Compound & Symmetry & Case & Functional & Remark & Top optical phonon [cm-1] & measured \\
\hline
MgZn5O6 & Cm, monoclinic & - & SevenNet-l3i5 (machine-learned potential) & without LO-TO splitting & 551 & - \\
RhSn & P63/mmc & - & AM05 & without LO-TO splitting & 210 & - \\
PtCuIr & F-43m & - & PET-OMat-S (machine-learned potential) & without LO-TO splitting & 266 & - \\
Mg2WB6 & P6/mmm, hexagonal & - & PET-OMat-S (machine-learned potential) & without LO-TO splitting & 849 & - \\
Pb3Sn2S2Se3 & R3m, rhombohedral & - & PBE & without LO-TO splitting & 215 & - \\
cubic SrHfO3 & Pm-3m, cubic & - & PBE & without LO-TO splitting & 567 & - \\
Al4NPSb2 & R3m, rhombohedral & - & PET-OMat-S (machine-learned potential) & without LO-TO splitting & 689 & - \\
HfN & P63/mmc & +3.6% uniaxial strain along [0001] & MACE-MPA-0 (machine-learned potential) & without LO-TO splitting & 519 & - \\
BaSrNb2O6 & P4/mmm, tetragonal & - & LDA & without LO-TO splitting & 691 & - \\
stishovite (SiO2) & P42/mnm, tetragonal & at p = 5 GPa & rigid-ion Morse (force field) & without LO-TO splitting & 1057 & SiO2 (rutile (stishovite), P42/mnm) at ambient pressure: highest zone-centre phonon = 967 cm⁻¹ (Raman scattering) \\
LuGaO3 & P63/mmc & +0.5% biaxial strain in the (0001) plane & PBEsol & without LO-TO splitting & 705 & - \\
GaAlWO6 & P-421m, tetragonal & - & SevenNet-0+D3(BJ) (machine-learned potential) & without LO-TO splitting & 879 & - \\
Cs2AgGaCl6 & P4/mmm, tetragonal & - & PET-OMat-S (machine-learned potential) & without LO-TO splitting & 344 & - \\
CrMoB8 & C2/m, monoclinic & - & PET-OMat-S (machine-learned potential) & without LO-TO splitting & 867 & - \\
rhombohedral BiAlO3 & - & - & PBE+D3(BJ) & without LO-TO splitting & 720 & - \\
PtSe & - & sheet & PBEsol & without LO-TO splitting & 216 & - \\
Ti2SiGe & Pmmm & - & PBE & without LO-TO splitting & 354 & - \\
ordered GaP0.5As0.5 & P3m1, trigonal & - & PBE & without LO-TO splitting & 343 & - \\
PtS2 & - & sheet & PBEsol & without LO-TO splitting & 335 & - \\
rock-salt YAs & Fm-3m & on the lattice of YP & SevenNet-l3i5 (machine-learned potential) & without LO-TO splitting & 192 & - \\
B2 CoGa & Pm-3m & - & PBEsol & without LO-TO splitting & 245 & - \\
PI3 & - & sheet & PBE & without LO-TO splitting & 301 & - \\
CoNiCu2 & Imm2, orthorhombic & - & EAM (force field) & without LO-TO splitting & 298 & - \\
TiGe3O8 & Immm, orthorhombic & in the SiGe3O8 lattice & PBEsol & without LO-TO splitting & 914 & - \\
ordered WS0.5Se1.5 & P3m1, trigonal & +1.5% biaxial strain parallel to (0001) & PBE+D3(BJ) & without LO-TO splitting & 406 & - \\
SnWO5 & Pmc21, orthorhombic & under uniaxial strain of +2% in the [001] direction & r2SCAN & without LO-TO splitting & 1035 & - \\
YPtBi & F-43m, cubic & - & LDA & without LO-TO splitting & 169 & - \\
CdBi2 & I4122, tetragonal & - & PET-MAD-S 1.6 (machine-learned potential) & without LO-TO splitting & 119 & - \\
InAlSb2 & P3m1 & +1.2% biaxial strain in the (0001) plane & SevenNet-0 (machine-learned potential) & without LO-TO splitting & 269 & - \\
MgGeZn2O4 & Ima2, orthorhombic & - & MACE-MPA-0 (machine-learned potential) & without LO-TO splitting & 523 & - \\
Hf3Co3GeSi2 & P-62m & - & SevenNet-0 (machine-learned potential) & without LO-TO splitting & 325 & - \\
GaTa & Cmmm, orthorhombic & under uniaxial strain of +1.5% in the [010] direction & MACE-MPA-0 (machine-learned potential) & without LO-TO splitting & 200 & - \\